First-principles data

compound & symmetry & case & functional & remark & result & measured \\
\hline
CoBa$_{3}$N$_{2}$O & P4/mmm & - & DFT (PBEsol) & - & lowest zone-center optical phonon frequency (negative if imaginary) 45.81 cm-1 & - \\
ScCsSeTe & R3m & - & PET-OMat-S (machine-learned potential) & - & atomic volume 33.0 Å^3/atom & - \\
Zn$_{3}$Cd$_{2}$SSe$_{4}$ & R3m & - & DFT (r2SCAN) & - & calculated energy band gap 1.33 eV & - \\
Rh$_{4}$As$_{4}$SO$_{3}$ & Cm & - & vdW-DF-cx & doubtful: it includes the strain energy of another functional's geometry & E$_{form}$ -0.73 eV per atom & - \\
In$_{5}$P$_{3}$As$_{2}$ & C2 & - & DFT (PBEsol) & - & polycrystalline transverse sound velocity 2.416 km/s; θ$_{D}$^el 269.4 K & - \\
In3GaSb4 & Pmm2 & - & DFT (r2SCAN) & - & lowest zone-center optical phonon frequency (negative if imaginary) 39.67 cm-1; lattice thermal conductivity (κ$_{xx}$ + κ$_{yy}$ + κ$_{zz}$)/3 at room temperature 11.67 W/m·K; average lattice thermal conductivity of the isotopically pure crystal at room temperature 11.74 W/m·K & - \\
Ga$_{4}$ZnMgO$_{8}$ & F-43m & - & DFT (PBEsol) & doubtful & hole effective mass (harmonic mean over directions) 2.356 m_0 & - \\
Li2CdSnS4 & I-42m & - & PBEsol+D3(BJ) & - & atomic volume 21.3 Å^3/atom & Li2CdSnS4 (Pmn21): volume = 22.48 Å³/atom (296 K, diffraction) \\
PbIn$_{2}$Au$_{2}$Sb & R3m & - & SevenNet-l3i5 (machine-learned potential) & - & atomic volume 27.0 Å^3/atom & - \\
C49 ZrSi$_{2}$ & - & biaxial ε$_{∥}$ = -3%, (001) plane & PET-OMat-S (machine-learned potential) & without LO-TO splitting & maximum zone-center phonon frequency (no LO-TO splitting) 425 cm-1 & - \\
HfSi2 & P6422 & on the lattice of TaSi2 & DFT (r2SCAN) & - & 300 K lattice-scattering resistivity in the basal plane 11.18 uOhm cm; phonon-limited electrical resistivity ρ$_{c}$ at room temperature 14.95 uOhm cm; electron-phonon coupling strength λ 0.359; mean free path l$_{e}$ of conduction electrons at room temperature 10.71 nm & unstrained HfSi2 (Cmcm): resistivity = 62 μΩ cm (bulk cast sputtering target); unstrained HfSi2 (orthorhombic, Cmcm): resistivity = 60 μΩ cm (298 K) \\
BeCd$_{2}$S$_{2}$Te & P3m1 & - & DFT (PBEsol) & - & atomic volume 23.9 Å^3/atom & - \\
CuIr$_{2}$Sc$_{3}$ & P4/mmm & - & hybrid DFT (HSE06) & doubtful & N(E) within ~0.2 eV of E$_{F}$ 0.307 states/eV per atom & - \\
PdNb$_{2}$Si$_{2}$ & Immm & uniaxially strained by +0.75% along [100] & DFT (PBEsol) & - & lowest zone-center optical phonon frequency (negative if imaginary) 113.5 cm-1 & - \\
Au$_{3}$Cu$_{2}$Ca & P6/mmm & same cell size and shape as CaCu$_{2}$Zn$_{3}$ & DFT (r2SCAN) & - & ρ$_{0λ}$ along c 8.039 10⁻¹⁶ Ω m² & - \\
SnRaLiNaSe$_{4}$ & I-4 & uniaxially strained by +3.6% along [001] & DFT (PBEsol) & - & total energy per atom referenced to zero strain 3.194 meV per atom; uniaxial stress (+ tensile, − compressive) 0.964 GPa & - \\
Mo$_{2}$Ti$_{2}$Se$_{5}$Te$_{3}$ & P3m1 & - & rVV10 & - & lowest zone-center optical phonon frequency (negative if imaginary) 12.17 cm-1 & - \\
HgMoO4 & C2/c & +2.4% biaxial strain in the (100) plane & vdW-DF3-opt1 & - & atomic volume 14.0 Å^3/atom & unstrained HgMoO4 (C2/c): volume = 13.58 Å³/atom (diffraction) \\
In2GaAsBi2 & I-4m2 & - & DFT (PBEsol) & - & N(E) within ~0.2 eV of E$_{F}$ 0.092 states/eV per atom; G$_{H}$ 18.35 GPa; E$_{VRH}$ 48.21 GPa; elastic stiffness c11 69.42 GPa; elastic stiffness c12 25.75 GPa; elastic stiffness c13 34.38 GPa & - \\
Al$_{3}$Rh$_{2}$Mn & P4/mmm & biaxial ε$_{∥}$ = +1%, (110) plane & PBEsol+DMFT & - & largest persistent d-electron local moment in the paramagnet 2.547 μB; largest instantaneous d-electron local moment 2.956 μB & - \\
CsIF & I4/mmm & - & SG4 & - & atomic volume 34.2 Å^3/atom & - \\
Ta8Au & I4/mmm & - & hybrid DFT (HSE06) & - & calculated energy band gap 0.00 eV & - \\
Nb$_{2}$BaF$_{6}$ & P-31m & - & DFT (LDA) & doubtful: the gap is so narrow that the bands may be inverted & electron effective mass 0.19 m_0 & - \\
Sc6In2O & Fm-3m & - & hybrid DFT (HSE06) & - & N(E) within ~0.2 eV of E$_{F}$ 0.866 states/eV per atom & - \\
Hf2Zr2SeS4Te3 & Pm & - & HSE06+D3(BJ) & doubtful: the cell and its end members may not have kept one structure & mixing energy relative to Hf$_{2}$Zr$_{2}$S$_{5}$Te$_{3}$ and Hf$_{2}$Zr$_{2}$Se$_{5}$Te$_{3}$ in the Pm structure -0.304 meV per atom & - \\
ZnNaCs$_{2}$F$_{6}$ & Fm-3m & - & hybrid DFT (HSE06) & doubtful: the average over energy may be far from the value at the Fermi level itself, and can even change the other way & N(E) within ~0.2 eV of E$_{F}$ 0.773 states/eV per atom & - \\
Li2TlAsTe4 & I-42m & - & hybrid DFT (HSE06) & - & atomic volume 31.6 Å^3/atom & - \\
Ca2Pt2Cd & Immm & - & DFT (PBEsol) & - & N(E) within ~0.2 eV of E$_{F}$ 0.420 states/eV per atom; direction-averaged ω$_{p}$ 5.015 eV; product of resistivity and electron mean free path, averaged over directions 14.10 10⁻¹⁶ Ω m² & - \\
SnTiO$_{4}$ & I-4m2 & - & hybrid DFT (HSE06) & doubtful: it includes the strain energy of another functional's geometry & mixing energy relative to TiO$_{2}$ and SnO$_{2}$ in the I41/amd structure 40.42 meV per atom & - \\
CaRbH$_{2}$F & P4/mmm & - & r2SCAN-L & - & atomic volume 17.7 Å^3/atom & - \\
InBr$_{2}$I & P6$_{3}$/mmc & - & TPSS & doubtful: it includes the strain energy of another functional's geometry & E$_{form}$ -0.44 eV per atom & - \\
Pt2Pd3Cu & P4/mmm & - & r2SCAN+SOC & - & atomic volume 14.5 Å^3/atom & - \\